Simulation summary

r2SCAN gives a neutral nitrogen monovacancy in a sheet of boron nitride (32-atom host supercell) an E<sub>vac</sub> − E<sub>VBM</sub> of 3.20 eV.
r2SCAN gives the (11-20) surface of GeSb2Se4 in R-3m (9.6 Å film) (remark: doubtful: the cell's symmetry or starting geometry may have kept it from a lower structure) a theoretical energy gap of 0.00 eV.
SCAN predicts that zinc-blende InP in F-43m has a V/N of 25.4 Å3/atom. In the lab, it shows a volume of 25.41 Å³/atom (diffraction).
PBE+D3(BJ) gives monoclinic ordered Hf<sub>0.5</sub>Zr<sub>0.5</sub>Se<sub>1.5</sub>Te<sub>0.5</sub> in Pm, #6 a N(E) within ~0.4 eV of E<sub>F</sub> of 0.187 states/eV per atom.